According to PBEsol, wolframite-type nickel molybdate (uniaxial strain ε = -2.4% along [100]) (remark: not the ground state; without LO-TO splitting) has a highest phonon wavenumber at q = 0 (without LO–TO splitting) of 792 1/cm. As measured, unstrained NiMoO4 (P2/c) has a highest zone-centre phonon of 852 cm⁻¹ (polycrystal, 295 K, Raman spectroscopy).